Calculated properties

1. Ra3Ga3N5 (C2/c): r2SCAN meta-GGA G-modulus 28 GPa, Young's modulus 76 GPa
2. BaV4O9 (P4/n): r2SCAN+U G-modulus 33 GPa, Young's modulus 81 GPa
3. Ti2CS (P63/mmc): r2SCAN meta-GGA G-modulus 141 GPa, Young's modulus 339 GPa; vs measured: shear modulus = 129 GPa (polycrystal, sound velocity), Young's modulus = 290 GPa (hexagonal 211 MAX phase, ceramic, 300 K, ultrasonic echo-pulse)
4. tetragonal InO (I4/mmm, no. 139): r2SCAN meta-GGA G-modulus 27 GPa, Young's modulus 75 GPa
5. rhombohedral MnCo₅Ga₄ (R3̄m, no. 166): r2SCAN meta-GGA G-modulus 75 GPa, Young's modulus 198 GPa
6. monoclinic Cu₂GeS₃ (Cc, no. 9): r2SCAN+rVV10 G-modulus 37 GPa, Young's modulus 97 GPa
7. Mg(OH)F (Pnma): r2SCAN meta-GGA G-modulus 50 GPa, Young's modulus 122 GPa
8. tetragonal NaPt₄Ge₂ (P4₂/mnm, no. 136): r2SCAN meta-GGA G-modulus 45 GPa, Young's modulus 123 GPa
9. Fe3Ni (Fm-3m): r2SCAN meta-GGA G-modulus 92 GPa, Young's modulus 238 GPa
10. fluorite ThO₂: r2SCAN+rVV10 G-modulus 96 GPa, Young's modulus 249 GPa; vs measured: shear modulus = 97.2 GPa (single crystal, 298 K, Voigt-Reuss-Hill average of ultrasonic single-crystal constants), Young's modulus = 250 GPa (298 K)
11. hexagonal ScHf₃ (P6₃/mmc, no. 194): r2SCAN meta-GGA G-modulus 61 GPa, Young's modulus 150 GPa
12. monoclinic Li₄FeSi₂O₇ (Cc, no. 9): r2SCAN+U G-modulus 45 GPa, Young's modulus 115 GPa
13. hexagonal Y₆MnBi₂ (P6̄2m, no. 189): r2SCAN meta-GGA G-modulus 34 GPa, Young's modulus 85 GPa
14. AgZn2AlTe4 (I-42m): r2SCAN+rVV10 G-modulus 21 GPa, Young's modulus 55 GPa
15. Li3Cu2W4O16 (P1): r2SCAN+U G-modulus 50 GPa, Young's modulus 127 GPa
16. hexagonal Mn₄Co₃Ni₃Si₂ (P6̄m2, no. 187): r2SCAN meta-GGA G-modulus 81 GPa, Young's modulus 208 GPa